First-principles data

We ran PET-OMat-S (machine-learned potential) on WZ aluminum arsenide and found that its volume is 24 Å³ per atom. When AlAs (F-43m) is measured, the volume is 22.67 Å³/atom (diffraction).
When face-centered cubic rhodium is calculated with DFT (PBEsol), the volume is 13 Å³ per atom. In experiments on it, the volume is 13.75 Å³/atom (diffraction).
When Ta2NbP3 (P3m1) is calculated with PET-OMat-S (machine-learned potential) (remark: doubtful: it relaxed to a cell whose proportions differ from the given one's by over 8%), the volume is 19 Å³ per atom.
When In4PAs2Sb (No. 6) is calculated with PET-OMat-S+D3(BJ) (machine-learned potential), the volume is 29 Å³ per atom.
We ran DFT (PBE) on Sb4Ga3As7 (R3m) and found that its volume is 30 Å³ per atom.
When ZrSnSe4 (No. 82) is calculated with DFT (LDA), the volume is 29 Å³ per atom.
When 15R-silicon carbide (No. 160) ((0001) in-plane biaxial strain of +1%) is calculated with GFN1-xTB (tight binding), the volume is 11 Å³ per atom. Experiment gives unstrained SiC (P3m1) a volume of 10.35 Å³/atom (diffraction).
When Ti4Al2CN (No. 164) is calculated with DFT (PBEsol), the volume is 13 Å³ per atom.